Sr2NCl [#166], (0001) in-plane biaxial strain of -1%; HSE06@PBE; calculated band gap E_g: 3.00 eV
WSeTe [P3m1]; PBE+D3(BJ); atomic volume: 21.9 Å³/atom
intermetallic TiNi2Zn [#225]; PBEsol; atomic volume: 12.1 Å³/atom
Zn3CdS2Se2 [#156], (0001) in-plane biaxial strain of -1.2%; GLLB-SC; hole conductivity effective mass (directional harmonic mean): 0.426 m_e
Lu2O2Se [#164]; HSE06+D3(BJ); calculated minimum vertical band gap: 3.155 eV
WVN2 (tungsten vanadium nitride) [#25]; vdW-DF-cx; N(E) within ~0.2 eV of E_F: 0.484 states/eV per atom; average Fermi velocity: 3.968 10⁵ m/s
AuNaClI [#25]; PBE+D3(BJ); hole conductivity effective mass (directional harmonic mean): 1.111 m_e
intermetallic LiMg14Sn [#38]; LAK; N(E) within ~0.4 eV of E_F: 0.338 states/eV per atom
FeAlF5 (iron aluminum fluoride) [#71]; vdW-DF2; calculated band gap E_g: 0.68 eV
hcp Tl; RPBE; N(E) within ~0.2 eV of E_F: 0.488 states/eV per atom; intraband plasma frequency ω_p (isotropic average): 6.640 eV; basal-plane Drude plasma energy ħω_p: 6.114 eV; ω_p ∥ c: 7.583 eV; ρ_0λ averaged over transport directions: 12.51 10⁻¹⁶ Ω m²; bulk resistivity × MFP, basal plane: 14.76 10⁻¹⁶ Ω m²
AuCuNiSn [Pmm2]; PET-OMat-S (machine-learned potential); wavenumber of the lowest-lying optical phonon at the Brillouin zone centre (negative if imaginary): 47.46 1/cm
Sc2In2YN5 [Imm2]; PBEsol; volumetric mass density: 6.405 g/cm³; avg. NN distance r_NN: 2.276 Å; cell parameter a: 3.274 Å; unit-cell edge length b: 4.660 Å; c-axis lattice parameter: 16.26 Å; mean distance d_avg of the 6 nearest atoms from the Y site: 2.348 Å
vacancy-ordered double perovskite K2PtBr6 [Fm-3m]; TPSS; conduction-band effective mass: 0.56 m_e
Li2GeS3 [#9], applied [001]–[010] shear of +3.38%; PET-OMAD-S+D3(BJ) (machine-learned potential); E_strain: 1.510 meV atom⁻¹; shear component of the stress tensor: 0.765 GPa
Ba2ZrSnO6 [P4/mmm]; PBE; calculated minimum vertical band gap: 3.157 eV; vs measured: BaZr0.5Sn0.5O3 (alloy, Pm-3m): band gap 4.2 eV (UV-vis diffuse reflectance at room temperature)
In2GaAlS6 (indium gallium aluminum sulfide) [#8]; r2SCAN; hole conductivity effective mass (directional harmonic mean): 1.182 m_e
RbPtFeF5 (rubidium platinum iron fluoride) [#74]; PBE+U; largest local magnetic moment (spin contribution): 3.780 μ_B
CsRbBr2 (cesium rubidium bromide) [#123]; PBE (remark: doubtful); hole conductivity effective mass (directional harmonic mean): 1.393 m_e
Cu2Zn3O5 (copper zinc oxide) [#160]; PBE; net magnetization: 0.01 μB per atom
HfTiSi4 [Amm2], +1% uniaxial strain along [100]; PBEsol; cell parameter a: 3.633 Å; unit-cell edge length b: 3.572 Å; c-axis lattice parameter: 13.86 Å; volumetric mass density: 6.255 g/cm³; avg. NN distance r_NN: 2.529 Å; minimum first-shell coordination distance d_min of Hf: 2.660 Å
MgZn2O3 (magnesium zinc oxide) [#156], P3m1 ordered phase, 17% dissimilar pairs; PBE; cell parameter a: 3.294 Å; c-axis lattice parameter: 15.75 Å; volumetric mass density: 4.559 g/cm³; avg. NN distance r_NN: 1.998 Å
MgCdSiGeO6 [R3]; PBE; cell parameter a: 5.000 Å; c-axis lattice parameter: 14.39 Å; volumetric mass density: 5.332 g/cm³; avg. NN distance r_NN: 1.895 Å; minimum first-shell coordination distance d_min of Ge: 1.919 Å; longest Ge–neighbour distance in the first coordination sphere: 1.950 Å
AgInTe2 [R-3m]; PET-MAD-S 1.6 (machine-learned potential); formation energy per atom: -0.28 eV atom⁻¹; vs measured: AgInTe2 (I-42d): formation enthalpy -115.1 kJ/mol, or -0.2982 eV/atom (powder, 298 K, solid-state EMF at 420-489 K)
B2 NiTi [Pm-3m]; PBE; K_0: 160 GPa; vs measured: bulk modulus 140 GPa (B2)